{"compound": "MnPdO4", "space_group": "P21/c", "system": "neutral O vacancy (next to 2 Mn and 1 Pd), 36-atom cell", "method": "BEEF-vdW", "total spin moment per cell [Bohr magnetons]": 0.000, "maximum site-projected spin moment [Bohr magnetons]": 2.964}
{"compound": "monoclinic BiCuBaSe3(010)", "space_group": "P21/m, No. 11", "system": "film 4.2 angstroms in thickness", "method": "HSE", "computed energy gap [eV]": 2.14}
{"compound": "tetragonal IrNb(101)", "space_group": "P4/mmm, No. 123", "system": "film 9.1 angstroms in thickness", "method": "GGA-PBEsol", "remark": "doubtful: the cells may differ in a second way, such as a distortion that only some of them made, so their differences needn't come from the stated change", "density of states N(E) averaged over approximately E_F ± 0.2 eV [states/eV per atom]": 0.880}
{"compound": "orthorhombic SnGe2(001)", "space_group": "Imma, No. 74", "system": "H-terminated 6.0 Å slab", "method": "HSE", "E_vac − E_CBM [eV]": 3.40}
{"compound": "HfAuIn", "space_group": "Cmcm", "system": "(001) surface, 6.8 Å film", "method": "GGA-PBEsol", "workfunction [eV]": 3.85}
{"compound": "monoclinic AuPS2", "space_group": "Pm, No. 6", "system": "ultrathin sheet, thickness of 2 layers", "method": "HSE06+D3", "computed energy gap [eV]": 1.45}
{"compound": "orthorhombic TiWTa2C4", "space_group": "Cmmm, No. 65", "system": "neutral Ta_W, 32-atom supercell, elemental reference states", "method": "SevenNet-0 (machine-learned potential)", "ΔE_f [eV]": -1.60}
{"compound": "hexagonal TiZr2N3", "space_group": "P-62c, No. 190", "method": "r²SCAN", "cell volume per atom [A^3/atom]": 12.2}
{"compound": "orthorhombic Mo2W3(010)", "space_group": "Fmmm, No. 69", "system": "film 4.5 angstroms in thickness", "method": "GGA-PBEsol", "workfunction [eV]": 4.61}
{"compound": "orthorhombic GaZn3Mo2Ta4", "space_group": "Amm2, No. 38", "method": "SG4", "computed energy gap [eV]": 0.00}
{"compound": "tetragonal CoNb2(101)", "space_group": "I4/mcm, No. 140", "system": "film 7.7 angstroms in thickness", "method": "HSE", "remark": "doubtful: it includes the strain energy of another functional's geometry", "specific surface energy [J/m2]": 2.76}
{"compound": "Bi2SSeI2", "system": "Br_I (site 2 of 2) in a sheet, substituted fraction x = 1/12", "method": "HSE", "length of lattice vector a [Å]": 4.214, "cell length b [Å]": 7.448, "out-of-plane distance between the outermost atoms [Å]": 3.976, "mean distance between the dopant and its 3 nearest neighbours [Å]": 3.102, "per-atom area change ΔA/A_0 [%]": -0.383}
{"compound": "tetragonal CoLaBN", "space_group": "P4/nmm, No. 129", "system": "Al_B, substituted fraction x = 1/8", "method": "r²SCAN", "length of lattice vector a [Å]": 3.740, "c [Å]": 7.519, "⟨d_NN⟩ at the dopant site [Å]": 1.846, "ΔV_atom/V_atom [%]": 3.038}
{"compound": "rhombohedral Ti2MgC", "space_group": "R-3m, No. 166", "method": "TM", "density of states N(E) averaged over approximately E_F ± 0.2 eV [states/eV per atom]": 0.556, "average Fermi velocity [10⁵ m/s]": 2.676}
{"compound": "CrNiN2", "space_group": "I-42d", "system": "neutral Cr vacancy, 32-atom cell, from the pure elements", "method": "AM05", "remark": "doubtful: it includes the strain energy of another functional's geometry", "ΔE_f [eV]": 3.39}
{"compound": "cubic TcLiF6", "space_group": "Fm-3m, No. 225", "system": "neutral V_Tc, 32-atom supercell, elemental reference states", "method": "GGA-PBEsol", "ΔE_f [eV]": 15.95}
{"compound": "rhombohedral ZnCd4STe4", "space_group": "R3m, No. 160", "method": "GGA-PBEsol", "remark": "without LO-TO splitting", "highest-frequency Γ mode without LO–TO splitting [cm-1]": 268}
{"compound": "SrPtAs", "space_group": "P-6m2", "system": "(11-20) surface, 4.3 Å film", "method": "HSEsol", "computed energy gap [eV]": 0.00, "expt.": "bulk SrPtAs (P63/mmc): band gap = 0 eV (a metal, no gap)"}
{"compound": "orthorhombic Cu2MgSiS4", "space_group": "Pmn21, No. 31", "system": "Ir_Mg, substituted fraction x = 1/4", "method": "HSE", "substitutional energy [eV]": 4.60}
{"compound": "hexagonal MoNbTa2Se8", "space_group": "P-6m2, No. 187", "system": "Bi_Ta, x_Bi = 16.7%", "method": "rVV10", "density of states N(E) averaged over approximately E_F ± 0.4 eV [states/eV per atom]": 0.513}
{"compound": "monoclinic hafnium triselenide", "space_group": "P21/m, No. 11", "system": "Pt_Se (site 1 of 3), substituted fraction x = 1/24", "method": "rev-vdW-DF2", "computed largest energy gap near the Fermi level [eV]": 0.219, "computed highest occupied to lowest unoccupied eigenvalue gap [eV]": 0.219, "expt.": "undoped HfSe3 (P21/m): band gap = 1.02 eV"}
{"compound": "Cr2W", "system": "(10-10)-cut slab, thickness ≈ 8 Å, Fe substituted for the outermost Cr", "method": "GGA-PBEsol", "mean nearest-neighbor separation [Å]": 2.427, "out-of-plane distance between the outermost atoms [Å]": 7.040, "distance from a substituted site to the nearest host atom in the film [Å]": 2.348}
{"compound": "orthorhombic Pb2MgSSe2(010)", "space_group": "Imm2, No. 44", "system": "film 8.8 angstroms in thickness", "method": "r²SCAN", "computed minimum direct band gap [eV]": 1.400}
{"compound": "Rb4SSe", "space_group": "R-3m", "system": "(11-20) surface, 5.5 Å film", "method": "HSE", "IP [eV]": 3.56}